With r2SCAN, we obtain for CsSeH [I4/m] a volume of 29 Å3/atom.
Calculations on rubidium titanium oxide (Rb2TiO3) [Cmcm] (no spin) with r2SCAN yield a volume of 21 Å3/atom.
Experimentally, Cs2SiSe4 (C2/m) has a volume of 35.12 Å³/atom (298 K, diffraction). Calculations on Cs2SiSe4 [C2/m] with r2SCAN+rVV10 yield a volume of 35 Å3/atom.
Calculations on the Li-Pd compound LiPd3 [Cmmm] with PBEsol yield a volume of 14 Å3/atom.
Calculations on B12O17Cl2 [C2] with r2SCAN+rVV10 yield a volume of 11 Å3/atom.
With r2SCAN, we obtain for the Co-Ir-Pd compound CoIr2Pd2 [R-3m] a volume of 14 Å3/atom.
Calculations on lead copper oxide (PbCu5O6) [Imma] with r2SCAN yield a volume of 12 Å3/atom.
With r2SCAN, we obtain for Sr2ZnZrO5 [Ima2] a volume of 15 Å3/atom.